First-principles data

formula  symmetry  system  method  remark  result  observed
In2Al3As5  I-4m2, #119  at 2 GPa  HSE  -  dilatation ΔV/V -2.721 %  -
MgSc2In  Pmmm  -  r²SCAN  -  frequency of the lowest Γ-point optical mode (negative values denote imaginary frequencies) 120.6 cm^-1; e-ph coupling constant 0.255; electronic MFP λe (T = 300 K) 6.961 nm  -
LaAu  Cmcm  -  GGA-PBEsol  -  e-ph coupling constant 0.342; electronic MFP λe (T = 300 K) 7.235 nm  -
CdZn3SeTe3  Amm2, #38  -  GW (G0W0@r2SCAN)  -  computed band gap 1.92 eV  -
WMn2Ga  P4/mmm, #123  -  MACE-MPA-0 (machine-learned potential)  -  max. Γ phonon freq. (computed cell) 230.8 cm^-1  -
ZrAgGa  P6_3/mmc, #194  -  PET-OMat-S (machine-learned potential)  -  max. Γ phonon freq. (computed cell) 216.8 cm^-1  -
InGa3SbAs3  Pm, #6  -  r2SCAN+rVV10  -  formation energy -0.29 eV atom⁻¹  -
YNi  Cmcm, #63  -  r2SCAN+rVV10  -  V/N 19.9 A^3/atom  YNi (Pnma): volume 20.34 Å³/atom (diffraction)
HfNbV2C4  Cmmm, #65  -  r2SCAN+SOC  -  formation energy -0.63 eV atom⁻¹  -
MnPt5  Cmmm, #65  -  HSE  -  compression modulus 233 GPa  -
BeZn3S3Se  R3m, #160  -  SevenNet-l3i5 (machine-learned potential)  -  V/N 19.6 A^3/atom  -
MgMoCl6  R-3, #148  -  HSE  -  compression modulus 25 GPa  -
RuTi3CN  Amm2, #38  -  HISS  -  near-Fermi-level density of states (DOS, window half-width ≈ 0.2 eV) 0.402 states/eV per atom  -
NaScAg2Cl6  R3  +1.5% biaxial strain in the (0001) plane, other dimensions held  r²SCAN  -  frequency of the lowest Γ-point optical mode (negative values denote imaginary frequencies) 32.47 cm^-1; ε∞ (isotropic average) 3.361; directionally averaged long-wavelength refractive index 1.833; birefringence (ne − no) -0.045  -
CdHgZn2Te4  P3m1, #156  -  GGA-PBEsol  -  V/N 31.1 A^3/atom  -
ZnGa2SeSTe2  P1, #1  -2% isotropic strain within the (100) plane  MACE-MPA-0+D3(BJ) (machine-learned potential)  -  V/N 25.6 A^3/atom  -
Be2CdZn2S5  R3m, #160  -  r²SCAN  -  frequency of the lowest Γ-point optical mode (negative values denote imaginary frequencies) 42.75 cm^-1  -
SrBi2O4  R-3m, #166  under uniaxial strain of +4.5% in the [11-20] direction, other dimensions fixed  optB86b-vdW  -  computed band gap 2.33 eV  -
TaCr2Mn  F-43m  +2.4% biaxial strain in the (111) plane  N12  without LO-TO splitting  ω_max(Γ) 300 cm^-1  -
HfPtSi  F-43m, #216  under uniaxial strain of +1% in the [001] direction  SCAN  -  computed minimum direct band gap 2.417 eV  -
Ti3ZrRu4  Pmmm, #47  lattice fixed to that of Ti3NbRu4  r²SCAN  -  mean nearest-neighbour (NN) spacing 2.632 Å; mean bond length between the Zr site and its 8 nearest neighbours 2.711 Å  -
LaRu2Sb2  I4/mmm  -  r²SCAN  -  near-Fermi-level density of states (DOS, window half-width ≈ 0.2 eV) 0.440 states/eV per atom; isotropically averaged Drude plasma energy 3.596 eV; bare in-plane plasma frequency ωp,ab 2.744 eV; free-carrier plasma energy in the c direction 4.871 eV; (ρλ)_avg over directions 20.77 10⁻¹⁶ Ω m²; resistivity–mean free path product in the basal plane 32.52 10⁻¹⁶ Ω m²  -
Cs2SrSn2Se3S  Cm, #8  -  r²SCAN  -  formation energy -1.27 eV atom⁻¹  -
ZrMo2O8  C2/c, #15  under uniaxial strain of +2% in the [100] direction  PET-MAD-S 1.6 (machine-learned potential)  -  strain energy 1.271 meV per atom; uniaxial stress (+ tensile, − compressive) 1.651 GPa  -